Simulation summary

formula & symmetry & case & lab value & theory & result \\
\hline
Ni$_6$BSi$_2$ & P$\bar{6}$2m & +1.6% biaxial strain in the (10-10) plane & unstrained Ni6BSi2 (P-62m): volume = 10.38 Å³/atom (diffraction) & LDA & cell volume per atom 9.9 Å^3/atom \\
HfZrCSe & R3m & -2.4% biaxial strain in the (0001) plane & - & WC & theoretical band gap E$_g$ 0.00 eV \\